Calculated properties

Formula, Space group, System, lab value, Functional, Remark, Result
Ca2Cu3ZnGa4, "P-4m2, no. 115", "neutral zinc-on-gallium antisite defect (site 1 of 3), 30-atom cell, from the pure elements", -, PET-MAD-S 1.6 (machine-learned potential), -, ΔE_f 0.32 eV
Hf2S3Se, "P21/m, no. 11", "2D sheet, 1 layer", -, r2SCAN+D3(BJ), -, formation energy -1.73 eV atom⁻¹
rhombohedral SrUO4, -, "(11-20) face, 5.8 Å film", -, r2SCAN+D3(BJ)-ATM, -, electron affinity 2.91 eV
Zr2VSe6, C2/m, -, -, rVV10, -, formation energy -1.03 eV atom⁻¹
Cr2FeAl, "F-43m, no. 216", -, -, PBEsol, doubtful, minimum optical phonon frequency ω_min at the Γ point (imaginary modes negative) 183.6 cm-1
VCrFeSi, F-43m, "(110) surface, 6.0 Å film", -, rMS-RPBEl, doubtful, computed electronic band gap 0.00 eV
Ca2LaNi, "P4mm, no. 99", -, -, r²SCAN, -, DOS near E_F (about ±0.2 eV) 0.891 states/eV per atom; mean Fermi speed 2.771 10⁵ m/s
ScInO3, "R3, no. 146", "oxygen-site phosphorus (site 2 of 2), 1 in 24", -, LDA, -, M_tot per cell 1 μ_B; highest spin magnetic moment among all atomic sites 0.571 μ_B
In5P4Sb, "I-4, no. 82", -, -, PBEsol, -, average volume per atom 26.8 Å^3/atom
TiNb3C2As2, P3m1, "(11-20) surface, 8.2 Å film", -, HSE06, -, DOS near E_F (about ±0.2 eV) 0.391 states/eV per atom
K2S2O5, "P21/m, no. 11", -, "a = 6.921, b = 6.16, c = 7.537 Å (single crystal, 298 K, single-crystal X-ray diffraction, on the paper's own axes)", HSE06, -, cell parameter a 6.996 angstrom; length of lattice vector b 6.196 angstrom; c lattice constant 7.715 angstrom
ZrMoN2, "R-3, no. 148", "neutral zirconium monovacancy (site 2 of 2), 48-atom cell", -, r2SCAN+D3(BJ), -, DOS near E_F (about ±0.4 eV) 0.334 states/eV per atom